Au2 Fe1 La3 Ni1 (Cm) by PBEsol (remark: not the ground state) → magnetic moment 0.2 Bohr magnetons per atom
Co3 Ge1 (Pm-3m) by PBEsol+SOC → magnetic moment 0.8 Bohr magnetons per atom
CrIr3 (Pm-3m), +1% uniaxial strain along [111] by optB86b-vdW → magnetic moment 0.3 Bohr magnetons per atom
MnSe2 (P63/mmc), on the lattice of VSe2 by LDA → magnetic moment 0.4 Bohr magnetons per atom [experimental value: MnSe2 (P-3m1): saturation moment per atom = 1.3 μB (monolayer, film, approximate, MBE-grown on GaSe-seeded GaAs)]
Co1 Fe2 Ge1 (P4/mmm), biaxial ε_∥ = +1%, (100) plane by BEEF-vdW → magnetic moment 1.3 Bohr magnetons per atom [experimental value: unstrained Co1 Fe2 Ge1 (F-43m): saturation moment per atom = 1.25 μB (polycrystal, 5 K, SQUID magnetometry at 5 T)]
Br3 Cl3 Cs2 Pu1 (P1) by TM → magnetic moment 0.4 Bohr magnetons per atom
Mo3 S8 Te1 (R-3m) by vdW-DF-cx → magnetic moment 0.1 Bohr magnetons per atom
Cr2 Ga1 In1 O8 (Imm2) by r2SCAN → magnetic moment 0.2 Bohr magnetons per atom
Co1 Mn1 (Pm-3m) by vdW-DF2 → magnetic moment 2.0 Bohr magnetons per atom
Mo2 Nb1 Se8 V1 (Pmm2) by HSE06+D3(BJ) → magnetic moment 0.1 Bohr magnetons per atom
Cl6 Fe1 In1 (P-1) by PBEsol → magnetic moment 0.0 Bohr magnetons per atom
Li2 Mn1 Se4 Sn1 (I-4), biaxial ε_∥ = -1.5%, (001) plane by BLYP → magnetic moment 0.0 Bohr magnetons per atom
Cs2 Cu1 F6 K1 (Fm-3m) by SCAN → magnetic moment 0.2 Bohr magnetons per atom
FeN2 (Pnnm) by PBEsol → magnetic moment 0.0 Bohr magnetons per atom
Al2 Mn1 Pd9 (P-3m1) by PBEsol+SOC → magnetic moment 0.3 Bohr magnetons per atom
O6 Pb1 Ru1 Sc2 (R3), under biaxial strain of +2% in the (0001) plane, other dimensions fixed by HSE06 → magnetic moment 0.2 Bohr magnetons per atom